Calculated properties

Within DFT (PBEsol), tin replacing titanium in CrTi2N3 [P-3m1] (1 out of 8) is found to have a substitution energy of 6.71 eV.
Within MACE-MPA-0 (machine-learned potential), a (110)-oriented surface of Ga2MnTi [Pmmm] (6.6 Å thick layer) is found to have a surface energy of 1.28 J/m2.
Within WC, a (11-20)-oriented surface of ordered CdSe0.5Te0.5 [P3m1] (9.1 Å thick layer) is found to have an electron affinity of 3.93 eV.
The (110) surface of Ti2CN [P4/mmm] (4.2 Å film) was studied in DFT (PBEsol), where its mean distance to the nearest neighbour equals 2.061 Å, its distance between the film's outermost nuclei equals 2.212 Å and its shortest distance between two atoms equals 2.027 Å.
Within SevenNet-l3i5 (machine-learned potential), ordered Si0.375Ge0.625 [P-43m] is found to have a highest zone-centre vibration of the computed cell of 343.4 cm⁻¹ and an energy of mixing from Si and Ge in the Fd-3m structure of 9.610 meV/atom.
Within DFT (PBEsol), a (0001)-oriented surface of AlInTe3 [R-3] (13.0 Å thick layer) (remark: doubtful) is found to have a density of states within about 0.2 eV of the Fermi level of 0.126 states/eV per atom.
A neutral Pt vacancy in pyrite-type PtSb2 [Pa-3] (24-atom cell, Sb-rich) was studied in PET-MAD-S 1.6 (machine-learned potential), where its formation energy equals 1.73 eV.
Within SevenNet-0 (machine-learned potential), titanium orthosilicate [Cmmm] (remark: without LO-TO splitting) is found to have a highest zone-center phonon frequency of 843 cm-1.
A neutral N vacancy (next to 3 Si) in GeSi5N8 [I-4] (28-atom cell) was studied in DFT (PBE), where its net spin moment of the cell equals 1 μB and its largest spin moment on one atom equals 0.183 μB.
Fe3Mn3Sb2P [P-6] was studied in revTPSS, where its computed band gap equals 0.00 eV.
Within DFT (PBE), a (11-20)-oriented surface of ordered Cd0.5Zn0.5Te [R3m] (6.8 Å thick layer) is found to have an electron affinity of 3.69 eV.
Within DFT-LDA, Mg3Cu5 [C222] is found to have a density of states within about 0.4 eV of the Fermi level of 0.296 states/eV per atom.
A (110)-oriented surface of B3 beryllium telluride (13.9 Å thick layer) was studied in DFT (PBE) (remark: doubtful: it includes the strain energy of another functional's geometry), where its surface energy equals 0.41 J/m2.
A (100)-oriented surface of GaIn2As3 [I-4m2] (4.2 Å thick layer) was studied in PET-OMat-S (machine-learned potential), where its surface energy equals 0.38 J/m2.
ordered AlAs0.5Sb0.5 [P3m1] was studied in HSE06 hybrid DFT, where its computed widest gap near the Fermi level equals 1.014 eV and its computed gap between filled and empty levels equals 1.014 eV.
carbon [Fd-3m] was studied in MS2, where its volume equals 5.6 Å³/atom. When C (Fd-3m) is measured, the volume is 5.67 Å³/atom (diffraction).
Within HSE06@PBE, a two-dimensional structure of bismuth sulphide [R-3m] (2-layer) is found to have a computed smallest direct gap of 1.417 eV. In the lab, Bi2S3 (Pnma) shows a smallest direct gap of 1.7 eV (electrodeposited film).
Within MACE-MPA-0 (machine-learned potential), a (110)-oriented surface of NiCo2Ti3Si3 [Amm2] (6.9 Å thick layer) is found to have a surface energy of 2.60 J/m2.
Zirconium replacing indium in ordered Sc0.5In0.5N [R-3m] (+1.6% biaxial strain in the (0001) plane (cubic {111}), 1 in 7 substituted) was studied in DFT (PBEsol) (remark: doubtful), where its net spin moment of the cell equals 0.327 μB and its largest spin moment on one atom equals 0.044 μB.
Boron replacing carbon (site 3 of 5) in ordered Sn0.2Si0.8C [Cm] (1 out of 15) was studied in PBE0, where its computed widest gap near the Fermi level equals 0.730 eV and its computed gap between filled and empty levels equals 0.000 eV.
A (010)-oriented surface of MnP-type platinum monosilicide (3.6 Å thick layer) was studied in AM05 (remark: doubtful: it includes the strain energy of another functional's geometry), where its surface energy equals 1.32 J/m2.
Lithium replacing mercury in HgZn2SeTe2 [I-4m2] (1 out of 5) was studied in PET-OMat-S (machine-learned potential), where its substitution energy equals -1.29 eV.
Within DFT (PBEsol), a sheet of Ge4H (with Cl for the outermost H) is found to have a mean distance to the nearest neighbour of 2.339 Å, a height between the outermost atoms of 14.94 Å and a distance from a replaced site to the nearest atom of the rest of the film of 2.165 Å.
Within DFT (PBEsol), PbSnZr2Ba4O12 [I4/mmm] is found to have a mean electron effective mass of 0.28 m_e.